DFT results

| formula | space group | case | functional | remark | εs | expt. |
|---|---|---|---|---|---|---|
| SrMgSe₂ | R3̄m | -2.25% biaxial strain parallel to (0001), zero out-of-plane strain | DFT-PBEsol | - | 12.8 | - |
| CdZn₃S₂Se₂ | P3m1 | -1.2% biaxial strain parallel to (0001) | DFT-PBE | doubtful | 10.6 | - |
| TiSiO₄ (titanium orthosilicate) | Cmmm | - | DFT-PBEsol | doubtful | 103.1 | Ti0.5Si0.5O2 (alloy): static permittivity 23 (sol-gel film calcined at 600 C, 0.5 kHz to 13 MHz, approximate) |
| wurtzite boron nitride | - | -3% axial strain in the [0001] direction | DFT (LDA) | - | 6.5 | unstrained BN (phase not stated): static permittivity 4.2 (ceramic, 298 K, at 1 MHz) |
| MgZn₂Se₃ | P3m1 | - | DFT-PBEsol | - | 9.3 | - |
| SnSi₅C₆ | P3m1 | - | DFT-PBEsol | - | 11.1 | - |
| t-zirconium(IV) oxide | - | under 3 GPa | DFT-r2SCAN | - | 45.6 | ZrO2 (tetragonal, P42/nmc) at ambient pressure: static permittivity 26 (ceramic, 298 K, at 100 kHz) |
| 2H-carborundum | - | - | DFT-PBEsol | - | 10.6 | SiC (6H, P63mc): static permittivity 9.7 (298 K) |
| ScBiAl2O6 | R3 | +1.6% uniaxial strain along [0001] | DFT-PBE | - | 27.9 | - |
| LiBr (lithium bromide) | P6₃/mmc | -3% biaxial strain parallel to (101̄0), zero out-of-plane strain | DFT-PBE | - | 10.8 | unstrained LiBr (Fm-3m): static permittivity 13.25 (tabulated) |
| HfSnO₄ | R3̄m | - | DFT-PBEsol | - | 25.9 | - |
| wurtzite lithium chloride | - | - | DFT-PBEsol | - | 4.6 | LiCl (Fm-3m): static permittivity 11.05 (298 K, at 2 MHz) |
| RbLaS₂ | R3̄m | -0.8% axial strain in the [0001] direction | DFT-PBEsol | - | 12.5 | - |
| zincblende cadmium monosulfide | F4̄3m | - | DFT-PBE | doubtful | 10.4 | CdS (P63mc): static permittivity 9.53 (300 K, for longitudinal acoustic mode) |
| columbite-type tin(IV) oxide | - | - | DFT-PBEsol | doubtful | 13.0 | SnO2 (cassiterite, P42/mnm): static permittivity 14 (natural mineral, dielectric-liquid separation method) |
| ordered In₀.₅Al₀.₅N | P3m1 | +1% biaxial strain parallel to (0001) | r2SCAN+D3(BJ) | - | 10.2 | - |